Within PET-MAD-S 1.6 (machine-learned potential), cubic RuSi2 (Fm-3m) (on the lattice of CoSi2) (remark: without LO-TO splitting) is found to have an ω_max(Γ) of 402 cm^-1.

Within SevenNet-l3i5 (machine-learned potential), hexagonal Ti6VSiC4 (P-6m2) (remark: without LO-TO splitting) is found to have an ω_max(Γ) of 675 cm^-1.

rhombohedral antimony (+1.5% uniaxial strain along [11-20]) was studied in PET-MAD-S 1.6 (machine-learned potential) (remark: without LO-TO splitting), where its ω_max(Γ) equals 159 cm^-1. Experiment gives unstrained Sb (rhombohedral beta-antimony, R-3m) a highest zone-centre phonon of 150.1 cm⁻¹ (Raman microscopy).

Within DFT (PBEsol), Pb2ZnO3 (C2/m) (remark: without LO-TO splitting) is found to have an ω_max(Γ) of 529 cm^-1.

B2AlSb3 (Imm2) was studied in DFT (r2SCAN) (remark: without LO-TO splitting), where its ω_max(Γ) equals 565 cm^-1.

Within PET-OMat-S (machine-learned potential), tetragonal MnPdNi6 (P4/mmm) (remark: without LO-TO splitting) is found to have an ω_max(Γ) of 276 cm^-1.

Li2F (P-3m1) (on the lattice of Ag2F) was studied in DFT (PBE) (remark: without LO-TO splitting), where its ω_max(Γ) equals 404 cm^-1.

Within DFT (PBEsol), hexagonal sodium antimonide (+2% uniaxial strain along [1-100]) (remark: without LO-TO splitting) is found to have an ω_max(Γ) of 203 cm^-1.

Within WC, InSe (Pnnm) (on the lattice of InS) (remark: without LO-TO splitting) is found to have an ω_max(Γ) of 249 cm^-1. Experimentally, unstrained InSe (γ (3R), R3m) has a highest zone-centre phonon of 225 cm⁻¹ (single crystal, A1 nonpolar mode, Raman scattering).

Within PET-OMat-S (machine-learned potential), B2 YZn (Pm-3m) (remark: without LO-TO splitting) is found to have an ω_max(Γ) of 137 cm^-1.

Within DFT (LDA), Zn2SSe (P3m1) (+2% biaxial strain in the (0001) plane) (remark: without LO-TO splitting) is found to have an ω_max(Γ) of 314 cm^-1.

Within MACE-MPA-0 (machine-learned potential), cubic CoNiCuIn (F-43m) (remark: without LO-TO splitting) is found to have an ω_max(Γ) of 204 cm^-1.

A 2D slab of AlGa5Se6 (-1.5% biaxial strain in its plane) was studied in DFT (PBE) (remark: without LO-TO splitting), where its ω_max(Γ) equals 386 cm^-1.

Within DFT (PBE), tetragonal SrSnTi2O6 (I-42m) (remark: without LO-TO splitting) is found to have an ω_max(Γ) of 773 cm^-1.

2H-LiNbS2 (at 2 GPa) was studied in DFT (PBE) (remark: without LO-TO splitting), where its ω_max(Γ) equals 461 cm^-1.

InAlAsSb (Pmm2) (on the lattice of GaAlAsSb) was studied in DFT (PBEsol) (remark: without LO-TO splitting), where its ω_max(Γ) equals 364 cm^-1.

Within DFT (PBE), tetragonal ordered Hf0.5Ti0.5O2 (P-4m2) (on the lattice of HfZrO4) (remark: without LO-TO splitting) is found to have an ω_max(Γ) of 615 cm^-1.

Within Stillinger-Weber (force field), cadmium telluride (+1% uniaxial strain along [001]) (remark: without LO-TO splitting) is found to have an ω_max(Γ) of 169 cm^-1. Experimentally, unstrained CdTe (F-43m) has a highest zone-centre phonon of 141 cm⁻¹ (Raman scattering).

Within MACE-MPA-0 (machine-learned potential), monoclinic Co2AgCu3 (Pm) (remark: without LO-TO splitting) is found to have an ω_max(Γ) of 258 cm^-1.

Within DFT (LDA), a 2D slab of SnSeTe (remark: without LO-TO splitting) is found to have an ω_max(Γ) of 227 cm^-1.

Within rigid-ion Morse (force field), rhombohedral SrAl2SnO6 (R32) (remark: without LO-TO splitting) is found to have an ω_max(Γ) of 877 cm^-1.

Within PET-OMat-S (machine-learned potential), rhombohedral CdCoC2S6 (R-3) (remark: without LO-TO splitting) is found to have an ω_max(Γ) of 853 cm^-1.

Within PET-MAD-S 1.6 (machine-learned potential), trigonal ordered Si0.5Ge0.5 (P3m1) (at 2 GPa) (remark: without LO-TO splitting) is found to have an ω_max(Γ) of 498 cm^-1. In experiments on Si0.5Ge0.5 (diamond-type random alloy, Fd-3m), the highest zone-centre phonon is 490 cm⁻¹ (film, 300 K, Raman scattering).

Within PET-OMAD-S (machine-learned potential), orthorhombic Au3Ga3Bi2 (Pmm2) (remark: without LO-TO splitting) is found to have an ω_max(Γ) of 213 cm^-1.

Within Stillinger-Weber (force field), rhombohedral ordered Cd0.5Zn0.5Se (R3m) (-1% biaxial strain in the (0001) plane) (remark: without LO-TO splitting) is found to have an ω_max(Γ) of 322 cm^-1.

trigonal MoSSe (P3m1) was studied in DFT (LDA) (remark: without LO-TO splitting), where its ω_max(Γ) equals 394 cm^-1. Measurements on MoSSe (Janus 2H-type monolayer, P3m1) find a highest zone-centre phonon of 444 cm⁻¹ (monolayer, 10 K, Raman).

tetragonal ordered Mg0.4Zn0.6O (I-4m2) was studied in SevenNet-0 (machine-learned potential) (remark: without LO-TO splitting), where its ω_max(Γ) equals 594 cm^-1.

trigonal RbAu3NI (P3m1) was studied in PET-OMAD-S (machine-learned potential) (remark: without LO-TO splitting), where its ω_max(Γ) equals 514 cm^-1.

trigonal ordered Hg0.25Zn0.75S0.875Se0.125 (P3m1) was studied in Stillinger-Weber (force field) (remark: without LO-TO splitting), where its ω_max(Γ) equals 458 cm^-1.

Within DFT (PBEsol), tetragonal Cd3F2Br4 (I4/mmm) (remark: without LO-TO splitting) is found to have an ω_max(Γ) of 474 cm^-1.

A 2D slab of zirconium ditelluride (-0.75% biaxial strain in its plane) was studied in PET-OMAD-S (machine-learned potential) (remark: without LO-TO splitting), where its ω_max(Γ) equals 227 cm^-1.

tetragonal NaCuI2 (P4/mmm) was studied in DFT (PBE) (remark: without LO-TO splitting), where its ω_max(Γ) equals 176 cm^-1.